Computed values

Compound, Space group, Case, Method, Remark, Result, experiment
cerium tungsten oxide (Ce₂W₉O₂₇), Pmmm, -, r2SCAN meta-GGA, the magnetic order is undecided, maximum local magnetic moment 0.91 Bohr magnetons; μ_0M_s 0.00 T; abs(P(EF)) 0.0 %; E(lowest non-FM order) − E(FM) -0.7 meV per magnetic atom, -
CuRbS₂Sb₂Se₂, Cmcm, -, r²SCAN+rVV10, -, volume per atom 25.1 Å3/atom, -
BaNiF4, Cmc21, -, HSE06 hybrid DFT, -, volume per atom 14.9 Å3/atom, "volume = 14.59 Å³/atom (296 K, diffraction)"
thallium tungsten fluoride (TlWF₇), P3, -, G0W0@r²SCAN (with r²SCAN's spin-orbit coupling added), -, calculated minimum direct band gap (G0W0+SOC) 7.07 eV; lowest direct bandgap relative to the fundamental bandgap (one-shot GW with spin-orbit interaction) 0.04 eV, -
thorium platinum antimonide (Th₃Pt₃Sb₄), R3m, -, r²SCAN+rVV10, -, formation energy -0.94 eV per atom, -
sodium monosulfide (Na₂S), P6̄2m, compare: structure, DFT (PBEsol), -, volume calculated with the PBEsol functional 20.84 Å3/atom; PBEsol formation energy -1.037 eV per atom, "Na2S (Fm-3m): volume = 23.39 Å³/atom (diffraction), formation enthalpy = -365 kJ/mol (298 K, thermochemical tables)"
GdBiSc2O6, Pmn21, -, r2SCAN meta-GGA, -, bulk modulus B0 163 GPa, -
Co₃O₁₂Sr₃Te₂, R3, -, r²SCAN+U, -, magnetic moment 0.00 μB/atom, -